Calculated properties

Task: estimate the DFT-r2SCAN result for Nd4FeOS6 (P63mc) (remark: has imaginary modes; without LO-TO splitting).
Answer: top zone-centre optical mode 420 cm⁻¹

Task: estimate the r²SCAN+rVV10 result for BiAuS2 (R-3m) (remark: has imaginary modes).
Answer: wavenumber of the most imaginary phonon mode -11 cm⁻¹ and ω_max 398 cm⁻¹

Task: estimate the DFT-r2SCAN result for Ca2AlGeP (P21/m) (at 300 K).
Answer: frequency at which the normalised accumulated lattice thermal conductivity reaches 50% 49 cm⁻¹ and frequency at which the normalised accumulated lattice thermal conductivity reaches 90% 159 cm⁻¹

Task: estimate the DFT-r2SCAN result for TiGeSb (P4/nmm) (remark: without LO-TO splitting).
Answer: top zone-centre optical mode 261 cm⁻¹

Q: What does DFT-r2SCAN give for HgBeS2 (I-42d) (at 300 K)?
A: The κL along a is 2.2 W/(m·K), the b-direction phonon thermal conductivity kph is 2.2 W/(m·K) and the κL along c is 1.9 W/(m·K).

Q: What does r²SCAN+rVV10 give for 3R-molybdenum(IV) selenide?
A: The mean linear CTE at 300 K is 8.0 10⁻⁶/K, the average linear CTE (300–1000 K) is 8.4 10⁻⁶/K, the mean linear CTE at 300 K (full QHA) is 8.5 10⁻⁶/K, the mode-averaged Grüneisen parameter ⟨γ⟩ at T = 300 K is 0.47, the thermal pressure coefficient γV at 300 K is 0.86 MPa/K and the zero-point volume expansion is 0.29 % of volume.
As measured, MoSe2 (P63/mmc) has a linear thermal expansion coefficient of 7.2 10⁻⁶/K (in the basal plane, 293 to 1073 K, X-ray diffraction).

Q: What does DFT-r2SCAN give for Cu2HgGeSe3S (Cm) (at 300 K)?
A: The percentage ratio of third-order to harmonic forces under classical thermal sampling is 24, the 100 × τ_4ph⁻¹/τ_total⁻¹ for heat-carrying modes is 19 and the wave-like tunneling share of κL in percent is 6.

Q: What does r²SCAN + SOC give for n-type carriers in NdZnSbO (P4/nmm) (remark: The undoped crystal's own electrons and holes change the coefficient by 10 μV/K or more up to 10¹⁹ per cm³ at 600 K and up to 10¹⁹ at 900 K, and the second set's often at heavier doping and lower temperature too. Those values hang on the gap, and on giving electrons and holes the same relaxation time. r2SCAN usually makes a gap too narrow. In the DFT code and without spin-orbit coupling, HSE06 gives these bands a gap of 0.83 eV)?
A: The thermopower S with 1e+18 carriers/cm³ at 300 K is -344 μV/K, the thermopower S with 1e+19 carriers/cm³ at 300 K is -167 μV/K and the thermopower S with 1e+20 carriers/cm³ at 300 K is -42 μV/K.

Task: estimate the DFT-r2SCAN result for Cu3CdTi4O12 (Im-3) (at 300 K).
Answer: frequency at which the normalised accumulated lattice thermal conductivity reaches 50% 182 cm⁻¹ and frequency at which the normalised accumulated lattice thermal conductivity reaches 90% 327 cm⁻¹

Task: estimate the DFT-r2SCAN result for KNaZnP2O7 (P21/c).
Answer: mean on-site interatomic force constant (IFC) for K 25 N/m, mean on-site interatomic force constant (IFC) for Na 67 N/m, mean on-site interatomic force constant (IFC) for Zn 201 N/m, mean on-site interatomic force constant (IFC) for P 1026 N/m and mean on-site interatomic force constant (IFC) for O 357 N/m

Q: What does HSE06 + SOC give for holes in Zr3Sn2S8 (C2/m)?
A: The thermopower S with 1e+18 carriers/cm³ at 300 K is 494 μV/K, the thermopower S with 1e+19 carriers/cm³ at 300 K is 299 μV/K, the thermopower S with 1e+20 carriers/cm³ at 300 K is 125 μV/K and the thermopower S with 1e+21 carriers/cm³ at 300 K is 46 μV/K.

Q: What does r²SCAN and HSE06 give for CuSeO3·2H2O (P212121)?
A: The maximum longitudinal piezoelectric coefficient e33* is 0.10 C/m2, the piezoelectric coefficient d33 maximized over crystal orientation is 1.6 pC/N, the largest shear piezoelectric modulus d is 7.3 pC/N, the magnitude of the hydrostatic piezoelectric coefficient dh is 0.0 pC/N, the maximum longitudinal g coefficient is 32.9 mV m/N and the highest thickness coupling coefficient k_t² is 0.3 %.